DFT results

At the optB88-vdW level, Li2PbNAs in P4/mmm shows a calculated band gap of 0.00 eV. According to PET-OMat-S (machine-learned potential), HfVN2 in P-6m2 (+2.4% biaxial strain in the (0001) plane) has a volume of 10.5 Å³/atom. At the DFT-PBEsol level, ordered Cd0.5Zn0.5O in Cm (started as Cm (form 2)) shows a volume of 13.9 Å³/atom. According to DFT-PBEsol, Zn2SeTe in C222 (on the lattice of Mn2SeTe) has a mean distance to the nearest neighbour of 2.525 Å and a mean distance from the Zn site to its 4 nearest neighbours of 2.555 Å. At the DFT (r2SCAN) level, wurtzite gallium mononitride in P6_3mc shows a lowest optical phonon at the zone centre (negative if imaginary) of 142.4 cm⁻¹, a mean electronic relative permittivity of 5.424, a long-wavelength refractive index (mean over directions) of 2.329 and a birefringence (extraordinary less ordinary index) of 0.034. In the lab, it shows an electronic permittivity of 5.35 (wurtzite, high-frequency) and a refractive index of 2.33 (hexagonal, at 1240 nm, at 1 eV). According to PET-OMat-S (machine-learned potential), LaAuCoGe2 in I-4m2 has a bulk modulus of 98 GPa. At the DFT-PBE level, Zr3Sn in Fm-3m shows a formation energy of -0.19 eV/atom. According to DFT-PBE, ordered InP0.75Sb0.25 in R3m has a volume of 29.2 Å³/atom. According to DFT-PBEsol, ScGa2AlO6 in R3 has a mean electron effective mass of 0.37 m_e. According to PBE+D3(BJ), Ti2VS4Se2 in P3m1 (-2% biaxial strain in the (0001) plane) has a volume of 17.8 Å³/atom. At the PET-OMat-S+D3(BJ) (machine-learned potential) level, CsVBr3 in P6_3/mmc (+1.5% biaxial strain in the (0001) plane) shows a volume of 32.3 Å³/atom. When unstrained CsVBr3 (P63/mmc) is measured, the volume is 31.36 Å³/atom (diffraction). According to DFT-PBE, 3C-SiC in F-43m (-0.75% uniaxial strain along [110]) has a volume of 10.5 Å³/atom. Experimentally, unstrained SiC (F-43m) has a volume of 10.35 Å³/atom (diffraction). According to r²SCAN+D3(BJ), TiPtSe4 in P2/m (at 2 GPa) has a volume of 20.8 Å³/atom. At the optB88-vdW level, a 2D sheet of indium(II) sulfide (InS) shows an ionization energy of 6.68 eV. At the AM05 level, RbO4I in F-43m (at 6 GPa) shows a calculated band gap of 1.42 eV. At the DFT-PBE level, GeSiO4 in I-4 (+0.75% biaxial strain in the (001) plane) shows a lowest optical phonon at the zone centre (negative if imaginary) of 142.6 cm⁻¹, a mean electronic relative permittivity of 2.462, a long-wavelength refractive index (mean over directions) of 1.569 and a birefringence (extraordinary less ordinary index) of 0.010. At the DFT-PBEsol level, a sheet of LaNbSe6 (remark: doubtful) shows a work function of 5.57 eV. At the DFT-PBE level, AgAl3 in Pm-3m shows a volume of 17.0 Å³/atom. At the PET-OMAD-S (machine-learned potential) level, zirconium(III) nitride (ZrN) in P6_3/mmc (remark: without LO-TO splitting) shows a highest zone-center phonon frequency of 630 cm-1. At the DFT-PBEsol level, A15 Nb3Pt (at 8 GPa) shows a volume of 16.3 Å³/atom. As measured, Nb3Pt (Pm-3n) at ambient pressure has a volume of 17.16 Å³/atom (diffraction). According to r²SCAN+rVV10, FeCo2Te4 in C2/m has a net magnetic moment of 0.36 μB/atom. At the MS2 level, LaNaOS in P4/nmm (remark: doubtful) shows a hole mass (harmonic mean over directions) of 0.853 m_e. At the PBE0@PBE level, B3 aluminium antimonide (+1.6% biaxial strain in the (001) plane) shows a calculated smallest direct gap of 2.625 eV. Measurements on AlSb (F-43m) find a smallest direct gap of 2.22 eV (single crystal, 300 K, p-type, electroreflectance). At the rigid-ion Morse (force field) level, Zr2TiGeO8 in Cm (at 10 GPa) shows a volume of 12.8 Å³/atom. At the HSE06@PBE level, lanthanum orthotantalate (LaTaO4) in I-4m2 (-0.5% uniaxial strain along [110]) shows a calculated smallest direct gap of 4.815 eV. According to DFT (LDA), NaCuCl2 in P3m1 (remark: doubtful) has a hole mass (harmonic mean over directions) of 1.135 m_e. According to PBE+D3(BJ), AuAlBr4 in Cmmm has a density of 5.482 g/cm³, a mean distance to the nearest neighbour of 2.551 Å, a lattice constant a of 8.794 Å, a lattice constant b of 9.878 Å, a lattice constant c of 3.791 Å and a mean distance from the Au site to its 4 nearest neighbours of 2.685 Å. According to DFT-PBE, La3Si2 in P4/mbm has a volume of 28.2 Å³/atom. At the DFT (LDA) level, 1T-hafnium(IV) selenide shows a lowest optical phonon at the zone centre (negative if imaginary) of 100.0 cm⁻¹. According to r²SCAN+D3(BJ), ordered Mg0.125Zn0.875O in Pm (+0.8% uniaxial strain along [010]) has a hole mass (harmonic mean over directions) of 0.669 m_e. At the DFT-PBEsol level, ordered NaMnP0.5As0.5 in P4mm (spins ferromagnetic) shows a calculated band gap of 0.00 eV. At the DFT-PBE level, ordered Hf0.5Zr0.5CO4 in I-4m2 (at 1.5 GPa) shows a mean electron effective mass of 1.71 m_e.